Computed values

PtSnS$_4$ in P3m1, +1.6% (0001) biaxial strain by r2SCAN+D3(BJ) => mean electron mass 0.54 electron masses
La3Sn in Pm-3m by DFT-PBEsol => volume 30.2 Å³ per atom [observed: volume 33.65 Å³/atom (diffraction)]
NaCl-type lutetium monosulfide by PBE+D3 => volume 19.0 Å³ per atom [observed: volume 19.12 Å³/atom (diffraction)]
rock-salt InN in Fm-3m, +1.6% uniaxial strain along [001], other dimensions held by rSCAN => energy relative to the unstrained cell 0.976 meV/atom, uniaxial stress, positive in tension 3.209 GPa
ZnPbO$_2$ in P4mm, uniaxial [110] strain of +2.4%, laterally clamped by rev-vdW-DF2 (remark: doubtful) => mean electron mass 0.70 electron masses
PbSi$_4$C$_3$Ge$_2$ in P3m1 by MACE-MPA-0 (machine-learned potential) => energy of formation 0.08 eV per atom
cadmium(II) iodide, 2D sheet, in-plane ε$_{xx}$ = ε$_{yy}$ = +1% by GLLB-SC => mean electron mass 0.50 electron masses
MoTi$_2$N$_3$ in I4/mmm by DFT-PBEsol => volume 9.5 Å³ per atom
Nb$_2$Zr$_2$HfN$_5$ in Cm, uniaxial [010] strain of +3%, laterally clamped by DFT-PBEsol (remark: doubtful) => energy relative to the unstrained cell 14.81 meV/atom
VNb$_3$C$_3$Si in P3m1, -1% uniaxial deformation along [1$\bar{1}$00] by PET-OMAD-S (machine-learned potential) => energy relative to the unstrained cell 0.941 meV/atom, uniaxial stress, positive in tension -2.615 GPa
zinc tin trioxide in R$\bar{3}$, in the unit cell of ZnGeO$_3$ by DFT-PBE => elastic constant C33 317.7 GPa, elastic constant C44 59.15 GPa
WHfYbO$_6$ in P4mm by DFT-PBE (remark: doubtful: it includes the strain energy of another functional's geometry) => energy of formation -2.78 eV per atom
α-SnS in Pnma by revPBE => hole mass (harmonic mean over directions) 0.289 m_e [observed: hole mass 0.95 m_e (orthorhombic, density-of-states)]
AlGa2N3 in P3m1 by DFT (LDA) => volume 10.8 Å³ per atom
Cd$_8$S$_5$Se$_3$ in P3m1 by DFT-PBEsol => mean electron mass 0.08 electron masses
Pt$_3$VSe$_8$ in P2/m by DFT (LDA) => density of states within about 0.4 eV of the Fermi level 0.437 states/eV per atom, spin polarisation near the Fermi level 44.33 %, largest spin moment on one atom 1.344 μB
cassiterite (stannic oxide), -1.2% (110) biaxial strain by DFT-PBEsol => energy relative to the unstrained cell 6.041 meV/atom, mean in-plane stress, positive in tension -6.595 GPa
CdN2 in I4/mmm by DFT (LDA) (remark: without LO-TO splitting) => top optical phonon 2299 cm⁻¹
t-zirconium oxide by BLYP (remark: without LO-TO splitting) => top optical phonon 611 cm⁻¹ [observed: highest zone-centre phonon 648 cm⁻¹ (tetragonal, powder, Raman spectroscopy)]
BiSbSe3 in Cc, +2% biaxial strain in the (100) plane by DFT-PBE => volume 31.2 Å³ per atom
Al$_2$LuScO$_6$ in P$\bar{3}$m1 by DFT-PBE => density 5.574 g/cm³, mean distance to the nearest neighbour 1.934 Å, lattice constant a 3.316 Å, lattice constant c 11.57 Å, mean distance from the Sc site to its 6 nearest neighbours 2.155 Å
ordered GeS₀.₂₅Se₀.₂₅Te₀.₅ in Pm by rVV10 => calculated band gap 0.70 eV
Heusler Co2FeSn in Fm-3m by DFT-PBEsol (remark: doubtful: the average over energy may be far from the value at the Fermi level itself, and can even change the other way) => density of states within about 0.2 eV of the Fermi level 1.224 states/eV per atom, mean Fermi velocity 2.005 10⁵ m/s, spin polarisation near the Fermi level -71.84 %
Cr$_2$HF in P$\bar{4}$m2, pressurized to 6 GPa by DFT-PBEsol (remark: not the ground state) => net moment 0.93 μB per atom
Cd2HgTe3 in P3m1 by PET-MAD-S 1.6 (machine-learned potential) => bulk modulus 38 GPa
TbFe₆Ge₄ in P6̄m2, hexagonal by DFT-PBE => energy of formation -0.20 eV per atom
CdAg4Sb2 in R-3m by DFT-PBE => density of states within about 0.2 eV of the Fermi level 0.334 states/eV per atom
copper gallium disulfide in P3m1, -1.5% (0001) biaxial strain by DFT-PBE (remark: doubtful) => energy relative to the unstrained cell 4.042 meV/atom
Hf$_5$Sr in P2/m, uniaxial [010] strain of +2.25%, laterally clamped by DFT-r2SCAN => mean distance to the nearest neighbour 3.067 Å, shortest distance from Sr to its first shell of neighbours 3.247 Å, longest distance from Sr to its first shell of neighbours 3.656 Å
MgB in P63/mmc by DFT-r2SCAN => volume 13.2 Å³ per atom
zinc-blende AlAs in F-43m, -2% biaxial strain in the (001) plane by LAK => lowest optical phonon at the zone centre (negative if imaginary) 370.4 cm⁻¹
Sb$_3$N$_5$ in Cmcm by DFT-PBEsol => longest distance from N to its first shell of neighbours 2.269 Å